{"compound": "KI", "system": "(001)-cut slab, thickness of about 10 Å, with substitution of the outermost K by Cs", "method": "PW91", "theoretical E_g [eV]": 3.89}
{"compound": "monoclinic Ge2Si3", "space_group": "Cm, #8", "system": "gallium atom occupying a silicon lattice site (GaSi) (site 3 of 6), 1 out of 18", "method": "PBEsol", "theoretical largest energy gap near the Fermi level [eV]": 0.474, "theoretical E_LUMO − E_HOMO [eV]": 0.000}
{"compound": "orthorhombic Hf2ZrAl", "space_group": "Pmm2, #25", "method": "LDA", "density of electronic states g(E) within roughly 0.4 eV on either side of the Fermi level [states/eV per atom]": 0.909}
{"compound": "TiHf2NbO8", "space_group": "Pmmm", "method": "revPBE", "remark": "doubtful: it includes the strain energy of another functional's geometry", "formation energy per atom [eV atom⁻¹]": -2.95}
{"compound": "trigonal TiCoNiSi6", "space_group": "P3m1, #156", "method": "PW91", "density of electronic states g(E) within roughly 0.4 eV on either side of the Fermi level [states/eV per atom]": 0.299}
{"compound": "trigonal GeSiCSn", "space_group": "P3m1, #156", "system": "(11-20) surface plane, film thickness 7.4 Å", "method": "PBEsol", "average nearest-neighbor distance [Å]": 2.046, "vertical distance between the film's topmost and bottommost nuclei [Å]": 6.872, "minimum atomic pair distance r_min [Å]": 1.776}
{"compound": "rhombohedral NiPt", "space_group": "R-3m, #166", "method": "EAM (force field)", "volume per atom [Å³ per atom]": 12.7}
{"compound": "hexagonal BaFeNiAl9", "space_group": "P-6m2, #187", "method": "PBEsol", "mass density [g/cc]": 3.865, "average nearest-neighbor distance [Å]": 2.512, "lattice parameter a [Å]": 7.894, "unit-cell parameter c [Å]": 3.939, "average distance from Fe to its 9 nearest neighbors [Å]": 2.440, "average distance from Ni to its 9 nearest neighbors [Å]": 2.473}
{"compound": "chalcopyrite-type ZnGeP2", "system": "(110) surface plane, film thickness 7.7 Å", "method": "PBEsol", "theoretical minimum direct band gap [eV]": 1.043, "observed": "bulk ZnGeP2 (chalcopyrite, I-42d): smallest direct gap = 2.37 eV (300 K, A transition, pseudodirect material)"}
{"compound": "monoclinic LuYO3", "space_group": "P2/m, #10", "method": "vdW-DF", "m_e* [m0]": 0.60}
{"compound": "cubic CsRbSnBr6", "space_group": "F-43m, #216", "method": "PBE+D3(BJ)", "theoretical minimum direct band gap [eV]": 1.322}
{"compound": "TiSi", "space_group": "Cmmm", "system": "Zr substituting for Ti, under +1.2% of biaxial strain in the (100) plane, 1 in 16", "method": "PET-OMat-S (machine-learned potential)", "ΔE_sub [eV]": 0.21}
{"compound": "2H-SiGe", "system": "(10-10) surface plane, 6.8-Å-thick slab passivated with hydrogen", "method": "optB88-vdW", "conduction band minimum below the vacuum level [eV]": 3.63}
{"compound": "Bi2Se3", "system": "two-dimensional structure", "method": "HSE06", "VBM depth below vacuum [eV]": 6.35}
{"compound": "rutile-type ZrO2", "space_group": "P4_2/mnm, #136", "system": "neutral interstitial oxygen (O_i), 24-atom supercell, Zr-rich conditions", "method": "PBE", "E_f [eV]": 6.45}
{"compound": "orthorhombic TaNbAsP", "space_group": "Imm2, #44", "system": "(100) surface plane, film thickness 10.0 Å", "method": "revPBE", "density of electronic states g(E) within roughly 0.2 eV on either side of the Fermi level [states/eV per atom]": 0.546}
{"compound": "orthorhombic CdSnO3", "space_group": "Pnma, #62", "system": "(001) surface plane, film thickness 11.0 Å", "method": "PBE", "VBM depth below vacuum [eV]": 6.57}
{"compound": "monoclinic HfPtS4", "space_group": "P2/m, #10", "system": "two-dimensional structure, 2-layer", "method": "PBEsol", "VBM depth below vacuum [eV]": 6.16}
{"compound": "NiAs-type CrSb", "system": "(11-20) surface plane, film thickness 4.0 Å", "method": "PBE", "density of electronic states g(E) within roughly 0.4 eV on either side of the Fermi level [states/eV per atom]": 0.525, "spin polarization ratio near the Fermi energy [%]": 62.70, "highest spin moment of any atom [μ_B]": 3.213}
{"compound": "rhombohedral In2SeS", "space_group": "R3m, #160", "method": "PBE+D3(BJ)", "m_e* [m0]": 0.11}
{"compound": "wurtzite AlP", "space_group": "P6_3mc, #186", "system": "(11-20) surface plane, film thickness 9.7 Å", "method": "r2SCAN+D3(BJ)", "VBM depth below vacuum [eV]": 6.07}
{"compound": "rhombohedral Sr2NCl", "space_group": "R-3m, #166", "method": "PBE", "lattice parameter a [Å]": 3.915, "unit-cell parameter c [Å]": 21.33, "observed": "a = 3.889, c = 20.898 Å (diffraction)"}
{"compound": "Y2O2Se", "space_group": "P-3m1", "system": "(11-20) surface, 7.7 Å film", "method": "PBE0@PBE", "conduction band minimum below the vacuum level [eV]": 1.55}
{"compound": "orthorhombic PdAuSn8", "space_group": "C222, #21", "system": "(010) surface plane, film thickness 17.6 Å", "method": "PBE", "surface energy per unit area [J/m2]": 0.35}
{"compound": "SnSi3O8", "space_group": "P2", "method": "PBE+D3", "remark": "doubtful", "hole effective mass (harmonic mean over directions) [m0]": 1.388}
{"compound": "rhombohedral TiTaC2", "space_group": "R-3m, #166", "method": "PBEsol", "formation energy per atom [eV atom⁻¹]": -0.85}
{"compound": "Cu2CaO2", "space_group": "I41/amd", "system": "N substituting for O, 25% N", "method": "PBE", "remark": "doubtful: the moment doesn't fit the electron count, so bands are partly filled on this k-mesh", "net μ_spin per cell [μ_B]": 0.897, "highest spin moment of any atom [μ_B]": 0.159}
{"compound": "tetragonal SrAgSF", "space_group": "P4/nmm, #129", "system": "(100) surface plane, film thickness 8.1 Å", "method": "PBEsol", "conduction band minimum below the vacuum level [eV]": 2.99}
{"compound": "Si2GeSn", "space_group": "R3m", "method": "PET-OMAD-S (machine-learned potential)", "formation energy per atom [eV atom⁻¹]": 0.11}
{"compound": "Cu3Ti-type Cu3Sn", "system": "(100) surface plane, film thickness 6.4 Å", "method": "PBEsol", "surface energy per unit area [J/m2]": 1.10}
{"compound": "tetragonal HfTiN2", "space_group": "P4/mmm, #123", "system": "phosphorus atom occupying a nitrogen lattice site (PN) (next to 2 Hf and 4 Ti), 25% P-doped", "method": "PBEsol", "lattice parameter a [Å]": 3.214, "unit-cell parameter c [Å]": 4.605, "⟨d⟩ from the doped site to its 6 NNs [Å]": 2.338, "ΔV/V (per-atom volumes) [%]": 13.69}
{"compound": "SrAg2Si2", "space_group": "I4/mmm", "system": "neutral Si interstitial, 25-atom cell, from the pure elements", "method": "PBE", "remark": "doubtful: it includes the strain energy of another functional's geometry", "E_f [eV]": 3.02}